DFT (r2SCAN) predicts that CaCuP [P6_3/mmc, No. 194] (+0.75% biaxial strain in the (0001) plane) has an energy relative to the unstrained cell of 1.145 meV/atom and a mean in-plane stress, positive in tension of 1.559 GPa. DFT (PBE) gives CeRu2Si2 [I4/mmm, No. 139] (-1.5% biaxial strain in the (001) plane) a volume of 16.9 Å³/atom. Measurements on unstrained CeRu2Si2 (I4/mmm) find a volume of 17.15 Å³/atom (diffraction). AM05 predicts that Mg2CdZnO4 [Pm] (-1.6% biaxial strain in the (001) plane) has a mean electron mass of 0.25 m_e. HSE06@PBE predicts that La2O2Se (lanthanum oxyselenide) [P-3m1, No. 164] (-2% uniaxial strain along [0001]) has a calculated smallest direct gap of 4.140 eV. RPBE predicts that Li2AuGe [F-43m, No. 216] (-0.8% uniaxial strain along [001]) has a density of states within about 0.2 eV of the Fermi level of 0.255 states/eV per atom and a mean Fermi velocity of 9.755 10⁵ m/s. DFT (PBE) predicts that α-MnS [Fm-3m] (on the lattice of MgS) has a density of states within about 0.2 eV of the Fermi level of 0.446 states/eV per atom, a mean Fermi velocity of 4.689 10⁵ m/s, a spin polarisation near the Fermi level of 15.57 % and a largest spin moment on one atom of 4.277 μB. In the lab, unstrained MnS (α, Fm-3m) shows an ordered moment of 5 μB (for Mn, 4.2 K). PBE+U gives Mn3CuV4O12 [R-3, No. 148] a volume of 10.4 Å³/atom. DFT (PBEsol) predicts that SrAl2Si2 [P-3m1, No. 164] has a density of states within about 0.2 eV of the Fermi level of 0.146 states/eV per atom.